Computed values

We ran r2SCAN on ordered Mg0.2Zn0.8O (C2/m) and found that its lattice constant a is 9.978 Å, its lattice constant b is 3.012 Å, its lattice constant c is 7.369 Å, its density is 6.304 g/cm³, its mean distance to the nearest neighbour is 2.116 Å and its β of the conventional cell is 119.5 °.

We ran r2SCAN on In6PAs5 (P3m1) and found that its lattice constant a is 4.296 Å and its lattice constant c is 21.03 Å.

We ran PBEsol on a substitutional Hg impurity at the Al site in ordered In0.5Al0.5Sb (R3m) (substitution level 1/7) and found that its lattice constant a is 4.479 Å, its lattice constant c is 22.10 Å, its mean distance from the doped site to its 4 nearest neighbours is 2.779 Å and its change in volume per atom is 0.573 %.

When a substitutional Ni impurity at the Co site in Co2SrAs2 (I4/mmm) (substitution level 1/10) is calculated with PBE, the lattice constant a is 3.985 Å, the lattice constant c is 11.62 Å, the mean distance from the doped site to its 4 nearest neighbours is 2.370 Å and the change in volume per atom is 0.202 %.

When CSi3 (R-3m) is calculated with r2SCAN, the lattice constant a is 3.402 Å and the lattice constant c is 35.18 Å.

We ran PBE on Al2Ga4As5Sb (P3m1) and found that its lattice constant a is 4.107 Å and its lattice constant c is 20.38 Å.

We ran r2SCAN on MoSi4C5 (P3m1) and found that its lattice constant a is 3.092 Å and its lattice constant c is 13.10 Å.

When Ta2CN (P3m1) is calculated with PBEsol, the lattice constant a is 3.233 Å, the lattice constant c is 5.881 Å, the density is 12.10 g/cm³, the mean distance to the nearest neighbour is 2.030 Å and the shortest distance between two atoms is 2.027 Å.

We ran PBEsol on Cu2O (Pn-3m) (remark: doubtful) and found that its lattice constant a is 4.252 Å. When Cu2O (Pn-3m) is measured, a = 4.257 Å (cuprite).

When Sr2HfTiO6 (I4/m) is calculated with PBE, the lattice constant a is 5.660 Å, the lattice constant c is 8.116 Å, the density is 6.355 g/cm³, the mean distance to the nearest neighbour is 2.118 Å and the shortest distance between two atoms is 1.978 Å.

We ran PBEsol on Al2InAs3 (P3m1) (biaxial ε∥ = -1% in (0001) ∥ {111}_cubic) and found that its lattice constant a is 4.069 Å and its lattice constant c is 10.12 Å.

We ran r2SCAN on a substitutional Nb impurity at the Zr site in MgCu2-type V2Zr (substitution level 1/8) and found that its lattice constant a is 7.313 Å, its mean distance from the doped site to its 16 nearest neighbours is 3.022 Å and its change in volume per atom is -1.016 %.

We ran PBE on a substitutional Si impurity at the Ga site (site 1 of 4) in ordered GaAs0.75Sb0.25 (R3m) (doped with 6.25% silicon) and found that its lattice constant a is 4.169 Å, its lattice constant c is 40.51 Å, its mean distance from the doped site to its 4 nearest neighbours is 2.469 Å and its change in volume per atom is 0.355 %.

We ran PBE on a substitutional Ga impurity at the Cd site in spinel Al2CdO4 (Fd-3m) (substitution level 1/8) and found that its lattice constant a is 8.457 Å, its mean distance from the doped site to its 4 nearest neighbours is 1.919 Å and its change in volume per atom is -0.618 %.

We ran r2SCAN on InZrMgC (P-6m2) and found that its lattice constant a is 3.380 Å and its lattice constant c is 14.87 Å.

When rhombohedral TiBaO3 (-1% biaxial strain in the (0001) plane) is calculated with PBE, the lattice constant a is 5.691 Å and the lattice constant c is 7.115 Å. Experimentally, unstrained TiBaO3 (rhombohedral, R3m) has a = 5.656, c = 6.951 Å (hexagonal axes).

When a substitutional La impurity at the Sr site in NiSr2TeO6 (I4/m) (substitution level 1/10) is calculated with r2SCAN (remark: not the ground state), the lattice constant a is 5.567 Å, the lattice constant c is 8.050 Å, the mean distance from the doped site to its 8 nearest neighbours is 2.623 Å and the change in volume per atom is 0.851 %.

We ran PBEsol on P substituting for N (next to 2 Nb and 4 Ta) in TaNbCN (Pmm2) (12.5% P) and found that its lattice constant a is 3.145 Å, its lattice constant b is 4.460 Å, its lattice constant c is 6.364 Å, its mean distance from the doped site to its 6 nearest neighbours is 2.433 Å and its change in volume per atom is 3.395 %.

When a substitutional Se impurity at the Cl site in vacancy-ordered double perovskite PtRb2Cl6 (doped with 4.17% selenium) is calculated with PBEsol, the lattice constant a is 9.889 Å, the mean distance from the doped site to its nearest neighbour is 2.415 Å and the change in volume per atom is 0.143 %.

When a substitutional O impurity at the N site (next to 3 Hf and 3 Nb) in NbZr2Hf2N5 (R3m) (substitution level 1/20) is calculated with PBE, the lattice constant a is 3.214 Å, the lattice constant c is 39.38 Å, the mean distance from the doped site to its 6 nearest neighbours is 2.373 Å and the change in volume per atom is 0.290 %.

When a film, in (001) orientation, of Al2Ga (film thickness ~9 Å, {111}-oriented with respect to the parent cubic axes) is calculated with PBE, the lattice constant a is 2.966 Å, the lattice constant b is 14.90 Å, the mean distance to the nearest neighbour is 2.844 Å and the height between the outermost atoms is 7.153 Å.

When a substitutional Si impurity at the As site in CuAu-ordered Al0.5In0.5As (doped with 6.25% silicon) is calculated with PBE, the lattice constant a is 4.195 Å, the lattice constant c is 5.969 Å, the mean distance from the doped site to its 4 nearest neighbours is 2.518 Å and the change in volume per atom is -0.062 %.

We ran PBEsol on a substitutional Nb impurity at the Zr site in ZnNi4Zr (F-43m) (substitution level 1/4) and found that its lattice constant a is 6.658 Å, its mean distance from the doped site to its 16 nearest neighbours is 2.764 Å and its change in volume per atom is -1.040 %.

We ran PBE+D3(BJ) on NiBNBi (P4/nmm) and found that its lattice constant a is 3.623 Å, its lattice constant c is 7.903 Å, its density is 9.361 g/cm³, its mean distance to the nearest neighbour is 1.889 Å and its mean spacing of the layers is 7.903 Å.

We ran r2SCAN on half-Heusler FeTaSb and found that its lattice constant a is 5.917 Å, its density is 11.50 g/cm³, its mean distance to the nearest neighbour is 2.562 Å and its mean distance from Sb to its 4 nearest neighbours is 2.562 Å. As measured, it has a = 5.938 Å (cubic half-Heusler, ceramic, powder XRD).

When PbTaS2 (P6_3/mmc) is calculated with PBEsol, the lattice constant a is 3.326 Å and the lattice constant c is 17.78 Å. In the lab, it shows a = 3.32 Å (hexagonal).

We ran r2SCAN on a substitutional Pt impurity at the Ni site in Ni3Zr3Sb4 (I-43d) (substitution level 1/12) and found that its lattice constant a is 9.128 Å, its mean distance from the doped site to its 8 nearest neighbours is 2.751 Å and its change in volume per atom is 1.152 %.

When NbSi (Fm-3m) is calculated with PBE, the lattice constant a is 5.145 Å, the density is 5.901 g/cm³, the mean distance to the nearest neighbour is 2.572 Å and the mean distance from Si to its 6 nearest neighbours is 2.572 Å.

We ran PBEsol on a substitutional Ga impurity at the Al site (next to 4 Pt) in Al8CuPt3 (Cmmm) (substitution level 1/16) and found that its lattice constant a is 8.306 Å, its lattice constant b is 11.75 Å, its lattice constant c is 4.144 Å, its mean distance from the doped site to its 4 nearest neighbours is 2.555 Å and its change in volume per atom is 0.083 %.

When a substitutional O impurity at the N site (site 1 of 2) in BN (P-6m2) (substitution level 1/18) is calculated with rev-vdW-DF2, the lattice constant a is 2.511 Å, the lattice constant c is 6.406 Å, the mean distance from the doped site to its 3 nearest neighbours is 1.498 Å and the change in volume per atom is -1.074 %.

When a substitutional In impurity at the Zn site in wurtzite ZnTe (P6_3mc) (doped at 1 in 18, biaxially strained by +0.8% in the (0001) plane) is calculated with PBE, the lattice constant a is 4.395 Å, the lattice constant c is 7.215 Å, the mean distance from the doped site to its 4 nearest neighbours is 2.915 Å and the change in volume per atom is 1.008 %.

When ilmenite SnMgO3 is calculated with PBEsol, the lattice constant a is 5.279 Å and the lattice constant c is 14.11 Å. In the lab, it shows a = 5.234 Å (rhombohedral).